Calculated properties

crystal	symmetry	case	functional	remark	result	experimental value
SiO2	Pna21, #33	-	PBE+D3(BJ)	-	theoretical E_gap 5.72 eV	SiO2 (amorphous, fused silica): band gap = 9.0 eV (298 K)
Fe2CaSi4O12	C2, #5	F_O (site 5 of 6), site fraction 1/24	PBEsol	not the ground state	total spin magnetic moment of the cell 19 μB; maximum local spin moment 3.687 μB	-
In2AlAs3	P3m1	(11-20) surface, 4.3 Å film	PBE	-	electron affinity χ 3.61 eV	-
1T-TiS2	-	Al_Ti, site fraction 1/9	PBE+D3(BJ)	-	substitution energy 1.95 eV	-
GaScO3	Pnma, #62	(0 0 1)-oriented surface, thickness t = 7.5 Å	r²SCAN	-	γ_surf 1.67 J/m²	-
Si3GeC4	P-43m, #215	-	PBEsol	-	isotropic aggregate VP 10.62 km s⁻¹; shear sound speed (polycrystalline) 6.666 km s⁻¹; Debye temperature from elastic constants 991.2 K	-
MoGeSi	I4mm, #107	(1 1 0)-oriented surface, thickness t = 9.2 Å	PBEsol	-	γ_surf 2.17 J/m²	-
MnC2O6	P21/c	sheet, 2 layers	PBE+D3(BJ)	-	energy of cleavage 0.10 J/m²	-
Ag4NaBr5	C2/m, #12	-	PBE	-	cell parameter a 13.73 Å; unit-cell edge length b 4.177 Å; unit-cell edge length c 10.14 Å; calculated density 5.595 g/cc; ⟨dNN⟩ 2.912 Å; conventional unit cell angle β 119.4 °	-
PtRu3	Imm2, #44	(1 0 0)-oriented surface, thickness t = 5.4 Å	PBEsol	-	γ_surf 3.27 J/m²	-
VGaPb2O6	P4/mmm, #123	-	PBEsol	-	volume per atom 11.6 Å^3/atom	-
GaIn3N3As	P3m1, #156	(11-20)-oriented surface, thickness t = 3.6 Å	HSE06	-	theoretical E_gap 2.24 eV	-
wurtzite ZnTe	-	(11-20)-oriented surface, thickness t = 4.2 Å	HSE06@PBE	-	theoretical smallest direct gap 3.550 eV	ZnTe (P63mc): optical gap = 3.13 eV (nanostructure, 1.5 nm, (11-20) face, UV-Vis absorption)
HfO2	P42/nmc, #137	(1 0 0)-oriented surface, thickness t = 7.0 Å	PBE0@PBE	-	IP 7.25 eV	-
AlGaBAs3	P3m1, #156	(11-20)-oriented surface, thickness t = 7.7 Å	HSE06@PBE	-	theoretical E_gap 1.44 eV	-
Hf2BaCaO6	Amm2, #38	-	PBEsol	-	volume per atom 13.7 Å^3/atom	-